| compound | symmetry | measured | theory | result |
|---|---|---|---|---|
| Ba3AsI2 | C2/m | - | r²SCAN+rVV10 | Vzz(As) 1.23 ×10²¹ V/m²; EFG asymmetry parameter η at the As site 0.16; unsigned quadrupole coupling constant (QCC) of As 9.26 MHz; maximum arsenic nuclear quadrupole resonance (NQR) frequency 4.65 MHz |
| CaLaAuIn | F-43m | - | r2SCAN | imaginary part of the interband dielectric function at 0.5 eV 43; imaginary part of the interband dielectric function at 0.75 eV 26; imaginary part of the interband dielectric function at 1 eV 22; imaginary part of the interband dielectric function at 1.25 eV 17; imaginary part of the interband dielectric function at 1.5 eV 17; imaginary part of the interband dielectric function at 2 eV 19 |
| SnAs2Te4 | R-3m | - | r²SCAN shifted to the HSE06 gap+SOC | calculated absorption onset energy minus bandgap 0.20 eV; photon energy at which the direct absorption coefficient reaches 10 μm⁻¹ 0.63 eV; 589 nm absorption coefficient due to k-conserving transitions 120 per μm; photovoltaic efficiency limit of a 0.5 μm film from direct optical transitions 3.3 % |
| Zr2Ru5ZnB2 | P4/mbm | - | r2SCAN | optical absorption per unit volume of a small spherical particle in water between 400 and 700 nm 10 μm²/μm³; optical absorption per unit volume of a small spherical particle in water between 700 and 1350 nm 5.3 μm²/μm³ |
| Ga4Bi | Imma | - | r2SCAN | average net Bader charge per Ga atom 0.00 e; average net Bader charge per Bi atom 0.01 e |
| inverse perovskite Ba3PbO | - | - | r²SCAN+rVV10 | Fermi-level density of states 0.023 per eV per atom |
| KTl2PbCl5 | Cmc21 | - | r²SCAN+rVV10 | Vzz(K) -2.43 ×10²¹ V/m²; EFG asymmetry parameter η at the K site 0.88; unsigned quadrupole coupling constant (QCC) of K 3.55 MHz; maximum potassium nuclear quadrupole resonance (NQR) frequency 1.99 MHz; Vzz(Pb) 5.37 ×10²¹ V/m²; EFG asymmetry parameter η at the Pb site 0.52 |
| CaFeGe2O6 | P2_1/c | - | r²SCAN+U | effective mass of holes in the c direction 15 m_0 |
| Cd4SeF6 | R-3m | - | r2SCAN | hull distance 34 meV/atom; cohesive energy per atom 3.24 eV per atom; D_calc 6.53 g/cc |
| CsAcF4 | P4/mmm | - | r2SCAN | formation energy -4.0 eV per atom |
| C9H7Br2NO2 | Cc | - | r²SCAN+rVV10 | average electron effective mass 5.50 m_0 |
| ZrCoCuSi2 | I-4m2 | - | r2SCAN | total magnetic moment per atom 0.0 μB per atom |
| LaHICl | P6_3mc | - | r²SCAN+rVV10 | average electron effective mass 4.30 m_0 |
| RbInThCl6 | P-31c | - | r²SCAN+rVV10 | hole eff. mass (ab plane) 1.2 m_0; effective mass of holes in the c direction 1.3 m_0 |
| CaSnTe2 | P4/mmm | - | r²SCAN+rVV10 shifted to the HSE06 gap | calculated absorption onset energy minus bandgap 0.13 eV; photon energy at which the direct absorption coefficient reaches 10 μm⁻¹ 1.12 eV; 589 nm absorption coefficient due to k-conserving transitions 94 per μm; photovoltaic efficiency limit of a 0.5 μm film from direct optical transitions 14.0 % |
| K2UBr4F2 | C2/m | - | r²SCAN+U | magnetic polarization J 0.088 T |
| TiNi2Zn | P4/mmm | - | r2SCAN | wavelength of the dip in R(λ) 440 nm; R_min at the reflectivity dip 47 % |
| C10H8O3 | P-1 | - | r²SCAN+rVV10 | single-crystal elastic constant C11 29.3 GPa; single-crystal elastic constant C12 10.8 GPa; single-crystal elastic constant C13 6.9 GPa; single-crystal elastic constant C22 23.4 GPa; single-crystal elastic constant C23 13.5 GPa; single-crystal elastic constant C33 19.4 GPa |
| Li2NbVS4 | P-6m2 | - | r2SCAN | total magnetic moment per atom 0.0 μB per atom |
| TlV5S8 | Cm | TlV5S8 (C2): volume = 17.02 Å³/atom (diffraction) | r2SCAN | mean atomic volume 18 A^3/atom |
| CrV2S6 | P2/c | - | r²SCAN+rVV10 | average net Bader charge per Cr atom 1.36 e; average net Bader charge per V atom 1.60 e; average net Bader charge per S atom -0.76 e |
| MgCoTeO6 | P-31c | - | r²SCAN+U shifted to the HSE06 gap | refractive index perpendicular to the c axis at 589 nm 2.51; c-axis refractive index at 589 nm 2.20 |
| LuAgS2 | I41/amd | - | r²SCAN shifted to the HSE06 gap | n(0) 2.59; high-frequency dielectric constant 6.71; refractive index at 589 nm 2.76; Δn(λ → ∞) 0.144; Δn at 589 nm 0.184; photon energy at which the direct absorption coefficient reaches 1 μm⁻¹ 3.52 eV |
| P2SeO7 | Pa-3 | - | r2SCAN | r²SCAN energy gap without spin-orbit interaction 3.95 eV |